First-principles data

Calculations on In₃SbAs₂ (No. 156) with PBEsol yield a heat of formation of -0.13 eV/atom.
With SevenNet-l3i5+D3(BJ) (machine-learned potential), we obtain for 4H-ZnS (started as P63mc (form 1)) a K0 of 76 GPa. Measurements on ZnS (cubic, F-43m) find a bulk modulus of 77.1 GPa.
Calculations on an isolated sheet of GeSb₂SeTe₃ (+4% biaxial strain in its plane) with PET-OMAD-S (machine-learned potential) yield a lowest zone-centre optic mode frequency (negative when imaginary) of 35.19 1/cm.
Calculations on NbSi₅C₆ (No. 156) with PBEsol yield a heat of formation of -0.12 eV/atom.
With PBEsol+D3, we obtain for SiC (No. 187) a mean density of states in a window of roughly ±0.2 eV centred on EF of 0.273 states/eV per atom and an average band velocity magnitude at EF of 11.18 10⁵ m/s.
With rSCAN, we obtain for LuInGa2O6 (Cm) a calculated electronic band gap of 2.52 eV.
Calculations on Nb₅Ge₃ (No. 140) with LDA yield a mean density of states in a window of roughly ±0.4 eV centred on EF of 0.451 states/eV per atom.
With HSE03, we obtain for hexagonal LaCl₃ a calculated direct band gap of 5.561 eV. In experiments on it, the band gap is 7.0 eV.
With PBE+U, we obtain for Pb₂HfTiO₆ (No. 160) a cell volume per atom of 13.7 Å3/atom.
With PBEsol, we obtain for ZrO2 (P42/nmc) (-3.6% biaxial strain in the (001) plane) a calculated electronic band gap of 4.31 eV. As measured, unstrained ZrO2 (tetragonal, P42/nmc) has a band gap of 5.8 eV.
With PBE+D3(BJ), we obtain for ZrPtS₄ (No. 2) a hole conductivity effective mass (directional harmonic mean) of 0.843 m_e, a shear modulus (VRH average) of 17.72 GPa, a polycrystalline Young's modulus (Hill) of 45.90 GPa, a max. Γ phonon freq. (computed cell) of 370.8 1/cm, a ΔE relative to the P2/m configuration of -33.59 meV/atom and an isotropic Poisson ratio (VRH) of 0.295.
Calculations on ordered Si₁.₅Ge₀.₅C (No. 44) (-1.6% uniaxial strain along [100]) with PBEsol (remark: doubtful) yield a strain energy of 0.892 meV/atom.